Q: What does AM05 give for ordered Si0.5Ge0.5 in P6_3/mmc?
A: The cell volume per atom is 18 Å^3/atom.

Task: estimate the GGA-PBEsol result for HfVMo2N4 in Pmm2.
Answer: cell volume per atom 10 Å^3/atom

Q: What does MACE-MPA-0+D3(BJ) (machine-learned potential) give for dialuminum trisulfide (Al2S3) in Cc?
A: The cell volume per atom is 21 Å^3/atom.

Task: estimate the MACE-MPA-0 (machine-learned potential) result for BeZnSeTe in P3m1.
Answer: cell volume per atom 23 Å^3/atom

Q: What does r²SCAN give for γ-platinum dibismuthide ((0001) biaxial strain, ε = -1.5%)?
A: The cell volume per atom is 27 Å^3/atom.
As measured, unstrained PtBi2 (Pa-3) has a volume of 25.08 Å³/atom (diffraction).

Q: What does GGA-PBE give for WNb2C3 in P-3m1 (+2% biaxial strain in the (0001) plane)?
A: The cell volume per atom is 11 Å^3/atom.

Task: estimate the GFN1-xTB (tight binding) result for TaMo3S8 in P-6m2 (+3% uniaxial deformation along [0001]) (remark: doubtful: it relaxed to a cell whose proportions differ from the given one's by over 8%).
Answer: cell volume per atom 18 Å^3/atom

Q: What does PET-OMat-S (machine-learned potential) give for MoPd3Si4 in Pm (under 8 GPa)?
A: The cell volume per atom is 14 Å^3/atom.

Task: estimate the GGA-PBE result for YGa2AlN4 in P-42m.
Answer: cell volume per atom 13 Å^3/atom

Q: What does DFT-LDA give for ordered ZnSn0.5Si0.5O3 in R3 ((11-20) biaxial strain, ε = +1%)?
A: The cell volume per atom is 10 Å^3/atom.

Q: What does GGA-PBEsol give for La2Sc2SnSi in I4mm?
A: The cell volume per atom is 26 Å^3/atom.

Q: What does MACE-MPA-0 (machine-learned potential) give for ordered Hf0.25Zr0.25Ti0.5O2 in Pm (+1.5% uniaxial deformation along [010])?
A: The cell volume per atom is 11 Å^3/atom.

Q: What does GFN1-xTB (tight binding) give for GeSiC2 in R3m (remark: doubtful: it relaxed to a cell whose proportions differ from the given one's by over 8%)?
A: The cell volume per atom is 18 Å^3/atom.

Q: What does PW91 give for palladium (Pd)?
A: The cell volume per atom is 15 Å^3/atom.
In the lab, it shows a volume of 14.75 Å³/atom (diffraction).

Task: estimate the GGA-PBEsol result for γ-magnesium orthogermanate ((110) biaxial strain, ε = +1%).
Answer: cell volume per atom 10 Å^3/atom
Measurements on unstrained Mg2GeO4 (Fd-3m) find a volume of 10.01 Å³/atom (diffraction).

Q: What does PET-OMat-S (machine-learned potential) give for Ti4NbN5 in R-3m?
A: The cell volume per atom is 10 Å^3/atom.

Q: What does SevenNet-l3i5 (machine-learned potential) give for CdIn2Se2Te2 in C2 (-1.5% uniaxial deformation along [100])?
A: The cell volume per atom is 34 Å^3/atom.

Q: What does GGA-PBEsol give for FeCo2IrAl8 in P4/mmm (under 4 GPa)?
A: The cell volume per atom is 15 Å^3/atom.

Q: What does r2SCAN+D3(BJ)+SOC give for CsOs2O6 in Fd-3m (under 12 GPa)?
A: The cell volume per atom is 13 Å^3/atom.

Task: estimate the MS2 result for 4H-germanium in P6_3/mmc.
Answer: cell volume per atom 23 Å^3/atom
Measurements on Ge (Fd-3m) find a volume of 22.64 Å³/atom (298 K, diffraction).

Q: What does GGA-PBEsol give for CdZnSnGeO6 in R3?
A: The cell volume per atom is 11 Å^3/atom.

Task: estimate the GGA-PBEsol result for LaIr3 in R-3m (+1% uniaxial deformation along [1-100]).
Answer: cell volume per atom 18 Å^3/atom

Q: What does SevenNet-0 (machine-learned potential) give for Sr2InTaO6 in Fm-3m?
A: The cell volume per atom is 14 Å^3/atom.
In experiments on it, the volume is 13.84 Å³/atom (diffraction).

Q: What does GGA-PBEsol give for HfGeSi in F222?
A: The cell volume per atom is 16 Å^3/atom.

Q: What does CHGNet 0.3.0+D3(BJ) (machine-learned potential) give for ordered Ge0.25Si0.75O2 in Pmmm (-1% uniaxial deformation along [001])?
A: The cell volume per atom is 8 Å^3/atom.

Q: What does non-SCC DFTB (tight binding) give for 3C-SiC in F-43m (-3% biaxial strain in the (001) plane)?
A: The cell volume per atom is 10 Å^3/atom.
Experiment gives unstrained SiC (F-43m) a volume of 10.35 Å³/atom (diffraction).

Q: What does Stillinger-Weber (force field) give for Cd3STe2 in I-4m2?
A: The cell volume per atom is 31 Å^3/atom.

Task: estimate the rev-vdW-DF2 result for Ge4SSe2Te in Pm (+1.5% uniaxial strain along [001]).
Answer: cell volume per atom 24 Å^3/atom

Task: estimate the r²SCAN result for PtSi in F-43m (at 12 GPa).
Answer: cell volume per atom 18 Å^3/atom
As measured, PtSi (Pnma) at ambient pressure has a volume of 14.79 Å³/atom (diffraction).

Q: What does GGA-PBEsol give for dolomite-type BaB2TiO6?
A: The cell volume per atom is 12 Å^3/atom.
Experiment gives it a volume of 11.92 Å³/atom (diffraction).

Task: estimate the PBE+D3(BJ) result for MoSeTe in R3m ((0001) biaxial strain, ε = -1%).
Answer: cell volume per atom 21 Å^3/atom

Q: What does PET-OMat-S (machine-learned potential) give for InAuSb2 in P3m1?
A: The cell volume per atom is 33 Å^3/atom.